First-principles data

Crystal; Symmetry; Case; Method; Remark; Result; experiment
Sn₃NiTe₄; #160; using the Pt₃NiTe₄ cell parameters; rev-vdW-DF2; -; "average nearest-neighbour interatomic distance 2.718 Å; ⟨d⟩ from the Sn site to its 6 NNs 2.819 Å"; -
InGaNAs; #156; -; LDA; -; atomic volume 18 Å^3/atom; -
Ga2SbAs; P3m1; -; HSE03; -; calculated Eg 0.0 eV; GaAs0.5Sb0.5 (alloy, F-43m): band gap = 0.81 eV
Li₇VO₆; #146; -; r2SCAN; -; maximum atom-resolved spin moment 0.000 μB; -
Ti₄CAs; #119; -; PBE; -; E_f -0.3 eV atom⁻¹; -
Zn₂HfSnO₆; #146; biaxial ε∥ = +2.4%, (112̄0) plane; PBEsol; -; atomic volume 12 Å^3/atom; -
MoC; P63/mmc; -; MACE-MPA-0 (machine-learned potential); doubtful: it relaxed to a cell whose proportions differ from the given one's by over 8%; atomic volume 10 Å^3/atom; -
ordered Mg₀.₂Zn₀.₈O; #119; biaxial ε∥ = -3%, (100) plane; LDA; -; hole effective mass (harmonic mean over directions) 0.572 m0; -
SrHfCu₈Ge₂; #65; biaxial ε∥ = -1.6%, (010) plane; PBEsol; doubtful; total energy per atom referenced to zero strain 5.695 meV/atom; -
Mg7HgSe6Te2; Amm2; -; PET-OMAD-S (machine-learned potential); without LO-TO splitting; highest-frequency Γ mode without LO–TO splitting 299 cm-1; -
Li3NbO8; I-42m; -; PBEsol; -; atomic volume 10 Å^3/atom; -
Tl2TiF6; P-3m1; -; LDA+U; -; atomic volume 15 Å^3/atom; -
wurtzite magnesium telluride; #186; biaxial ε∥ = +2%, (0001) plane; PBE; -; (0001) out-of-plane strain -1.653 %; -
LiScCo₄Se₈; #216; -; PET-OMat-S (machine-learned potential); -; E_f -0.5 eV atom⁻¹; -
rock-salt NbC; Fm-3m; -; PW91; -; "DOS near EF (about ±0.2 eV) 0.375 states/eV per atom; Fermi velocity averaged over the Fermi surface 7.964 10⁵ m/s"; -
BiSbSe₃; -; sheet, under an in-plane biaxial strain of +2.4%; revPBE; doubtful: it includes the strain energy of another functional's geometry; total energy per atom referenced to zero strain -9.842 meV/atom; -
Rb2SeCl3I3; R3m; at 6 GPa; PBEsol; -; relative volume variation -21.58 %; -
ordered Ge₀.₇₅Si₀.₂₅; #186; under +3% shear between [0001] and [11̄00]; Tersoff (force field); -; lowest zone-centre optic mode frequency (negative when imaginary) 72.76 cm-1; -
CdZnGa₄O₈; #216; -; PBEsol; without LO-TO splitting; highest-frequency Γ mode without LO–TO splitting 737 cm-1; -
Cu₃TaAs₂I₂; #35; biaxial ε∥ = -1.5%, (010) plane; HSE06; -; calculated minimum direct band gap 1.339 eV; -
Li₂TaNbO₆; #148; +1.5% strain applied along the [112̄0] axis; HSE06@PBE; -; calculated Eg 4.7 eV; -
ordered Ta₀.₂Nb₀.₈N; #38; -; PET-OMat-S (machine-learned potential); -; lowest zone-centre optic mode frequency (negative when imaginary) 107.7 cm-1; -
alpha-germanium monosulfide; -; +2% strain along [010], no Poisson relaxation; GW (G0W0@PBE); -; calculated minimum direct band gap 1.765 eV; unstrained GeS (Pnma): smallest direct gap = 1.59 eV (single crystal, 295 K, photoreflectance)
ErGd₂Ni₆Al₉; #191; -; PBE+U; -; atomic volume 16 Å^3/atom; -